[r2SCAN] Zr4O [Pm-3m]: density of states within about 0.2 eV of the Fermi level = 0.674 states/eV per atom
[HSE03] HfSnGe2O8 [Cm] (remark: without LO-TO splitting): highest zone-center phonon frequency = 815 cm-1
[HISS] HgZn2SeTe2 [Imm2], +1% uniaxial strain along [010], other dimensions held: lowest optical phonon at the zone centre (negative if imaginary) = 33.32 cm⁻¹
[LDA (VWN)] delta-tungsten carbide, +3% biaxial strain in the (11-20) plane: density of states within about 0.2 eV of the Fermi level = 0.145 states/eV per atom
[HSE06] ZnSnSb2 [I-42d], +1.2% biaxial strain in the (001) plane: volume = 32.1 Å³/atom
[MS2] V2PdC [R3m]: density of states within about 0.2 eV of the Fermi level = 0.789 states/eV per atom, mean Fermi velocity = 2.513 10⁵ m/s
[HSE06] RbOsF6 [R-3m]: calculated band gap = 3.66 eV
[HSE06] Ti6PdPb [Pm-3]: calculated band gap = 0.00 eV
[LDA] ZnMoN2 [P63/mmc], +1% biaxial strain in the (0001) plane, other dimensions held: calculated smallest direct gap = 1.460 eV
[r2SCAN] hexagonal InGaO3 [P63/mmc] (remark: without LO-TO splitting): highest zone-center phonon frequency = 674 cm-1
[r2SCAN] Ba4BiTe2Br [I4/mmm]: volume = 43.8 Å³/atom
[LDA] Ti2Bi5O12 [C2/m]: formation energy = -1.89 eV/atom
[MACE-MPA-0 (machine-learned potential)] Sr2Fe2OS2Cl2 [I4/mmm]: elastic constant C44 = 11.33 GPa, Poisson's ratio (Hill average) = 0.372
[HSE06] K2CdSnS3Se [Cm] (remark: without LO-TO splitting): highest zone-center phonon frequency = 349 cm-1
[r2SCAN] HgBe3S3Se [R3m], +2% uniaxial strain along [11-20]: calculated band gap = 1.66 eV
[vdW-DF3-opt2] TiV2C2 [Immm] (remark: without LO-TO splitting): highest zone-center phonon frequency = 696 cm-1
[PET-OMAD-S (machine-learned potential)] InB4Sb5 [Imm2]: lowest optical phonon at the zone centre (negative if imaginary) = 53.26 cm⁻¹
[PET-OMAD-S (machine-learned potential)] V2Rh3 [Immm], at 12 GPa: volume = 12.7 Å³/atom
[PBEsol] Co2ZnSn [Fm-3m] (remark: without LO-TO splitting): highest zone-center phonon frequency = 232 cm-1
[rev-vdW-DF2] boron nitride [Fmm2], -1% biaxial strain in the (010) plane (remark: without LO-TO splitting): highest zone-center phonon frequency = 1398 cm-1; vs observed: unstrained BN (hexagonal, AA' stacking, P63/mmc): highest zone-centre phonon = 1366 cm⁻¹ (Raman spectroscopy)
[PBEsol] Ba2ScAuO6 [Fm-3m]: volume = 13.5 Å³/atom
[PBEsol] BaSnN2 [P4/nmm]: lowest optical phonon at the zone centre (negative if imaginary) = 79.30 cm⁻¹
[PET-OMat-S (machine-learned potential)] Li2CuRh3S6 [R-3]: bulk modulus = 86 GPa
[HSE06] Mn3Co4Ge [I4/mmm]: calculated band gap = 0.00 eV
[HSE06+BSE] TaSbO5 [P4/nmm]: binding energy of the lowest direct exciton = 0.553 eV, refractive index at 589 nm with excitons = 2.128
[PBEsol] LiTaIrAl [F-43m]: hole mass (harmonic mean over directions) = 0.272 m_e, shear modulus (Hill average) = 106.5 GPa, Young's modulus (Hill average) = 269.5 GPa, elastic constant C11 = 280.6 GPa, elastic constant C12 = 147.2 GPa
[r2SCAN] stannite Cu2CdSnTe4: volume = 30.2 Å³/atom
[PBEsol] Ca2PdCuAl4 [Amm2]: bulk modulus = 63 GPa
[HISS+SOC] calcium metaborate [Cccm] (remark: doubtful): hole mass (harmonic mean over directions) = 1.260 m_e
[vdW-DF3-opt1] SnSi4C5 [Imm2]: mean electron effective mass = 0.30 m_e
[MS-B86bl] InAl4Sb5 [Cm]: formation energy = -0.16 eV/atom
[PBEsol] IrRuGe [P-62m]: density of states within about 0.2 eV of the Fermi level = 1.132 states/eV per atom